Compound	Symmetry	System	Method	Remark	Computed band gap [eV]	observed
GaKH₄P₄O₁₄	P1̄	-	HSE	-	7.48	-
2H-AlCuO₂	P6₃/mmc	-	HSE	-	3.50	-
RbSbS₂	P1̄	-	r²SCAN+rVV10	-	2.14	-
SnZnK₂Te₄	I4̄2m	-	r²SCAN	-	0.94	-
ZnPd₂Ti	I4/mmm	-	r²SCAN	-	0.00	-
Sc(SH)S	Cmc21	-	HSE	-	2.17	-
Zn₂CdMg₂Se₅	C2	-	HSE	-	2.71	-
Y₄TeS₂	R3̄m	-	r²SCAN+rVV10	-	0.00	-
AcAu	Cmcm	no spin	r²SCAN	-	0.00	-
Hf₇Ba₂O₁₆	R3̄	-	r²SCAN0	-	6.79	-
MgSeO₃	Pnma	-	HSE	-	5.68	-
Er4Zr3O12	P-1	start: r²SCAN	GW (G₀W₀@r²SCAN)	4f levels left out	6.44	-
Cd₂Ag₃F₇	Cmc2₁	-	DD-r²SCANH with spin-orbit coupling	-	4.09	-
GaTa₄B	P4/mcc	-	r²SCAN	-	0.00	-
Ti₂ZnCaO₆	R3	-	G0W0 with spin-orbit coupling	-	5.46	-
MnCaO₃	R3̄	-	r²SCAN	-	2.54	MnCaO3 (Pnma): band gap 1.55 eV (onset of optical conductivity)
Hf₇Cr₈CoF₄₈	P1̄	-	r²SCAN+U	-	0.00	-
TiNaBO₄	I4̄	-	r²SCAN	-	4.55	-
Al4TiO8	C2/m	-	HSE	-	4.17	-
spinel CdY₂Se₄	Fd3̄m	start: r²SCAN	GW (G₀W₀@r²SCAN)	-	2.02	-
Pd3Au4	Immm	-	r²SCAN+rVV10	-	0.00	-
CdMgTeSe	R3m	-	HSEsol	-	1.78	-
CuNdS₂	P2₁/c	-	an optimally tuned hybrid	4f levels left out	2.29	-
In₁₁BiY₁₂S₃₆	Pm	-	HSE06+D3	-	2.51	-